Task: estimate the GW (G0W0@HSE06) result for Ge₂Si (space group P3m1).
Answer: theoretical Eg^dir 1.694 eV

Task: estimate the DFT-PBEsol result for Sr₂PtZn intermetallic (space group R3m).
Answer: bulk modulus 27 GPa

Q: What does RPA@r2SCAN give for BaTa₂O₆ (barium tantalum oxide) (space group P4/mmm)?
A: The formation enthalpy is -3.2 eV atom⁻¹.

Q: What does MS-PBEl give for Mo₂WAl intermetallic (space group P4/mmm) (constrained to the Ti₂WAl lattice)?
A: The mean density of states in a window of roughly ±0.2 eV centred on EF is 1.260 states/eV per atom and the avg. Fermi velocity vF is 2.536 10⁵ m/s.

Task: estimate the r2SCAN+SOC result for Ti₃Rh intermetallic (space group Cmcm).
Answer: mean density of states in a window of roughly ±0.2 eV centred on EF 0.838 states/eV per atom

Q: What does DFT-r2SCAN give for InGa₅P₃As₃ (space group P3m1) (constrained to the InGa₅P₃Sb₃ lattice)?
A: The average distance from each atom to its closest neighbor is 2.517 Å and the mean distance between the arsenic site and the 4 closest atoms is 2.571 Å.

Q: What does SevenNet-l3i5 (machine-learned potential) give for cubic BN (+2.25% shear deformation between [110] and [001]) (remark: without LO-TO splitting)?
A: The highest phonon wavenumber at q = 0 (without LO–TO splitting) is 831 cm⁻¹.
Experimentally, unstrained BN (zinc blende (cubic), F-43m) has a highest zone-centre phonon of 1056 cm⁻¹ (Raman scattering).

Task: estimate the DFT-r2SCAN result for Sc₃Sb₂Se (space group Immm) (-3.6% uniaxial deformation along [100]) (remark: without LO-TO splitting).
Answer: highest phonon wavenumber at q = 0 (without LO–TO splitting) 248 cm⁻¹